K2AgVS4 (Fddd): theory against experiment

Volume
- calculated, r2SCAN-L: 26 Å³/atom
- calculated, LDA: 23.37 Å³/atom
- calculated, HSE06: 27.06 Å³/atom
- calculated, PBE: 27.35 Å³/atom
- calculated, PBE+U: 27.45 Å³/atom
- calculated, r2SCAN+D3: 25.21 Å³/atom
- calculated, r2SCAN: 26.32 Å³/atom
- calculated, r2SCAN+rVV10: 25.32 Å³/atom
- calculated, BLYP: 29.57 Å³/atom
- calculated, optB86b-vdW: 25.22 Å³/atom
- calculated, B3LYP: 28.7 Å³/atom
- calculated, PBE0: 27.03 Å³/atom
- calculated, PBEsol: 25.16 Å³/atom
- calculated, revPBE: 29.32 Å³/atom
- measured: 26.18 Å³/atom (diffraction)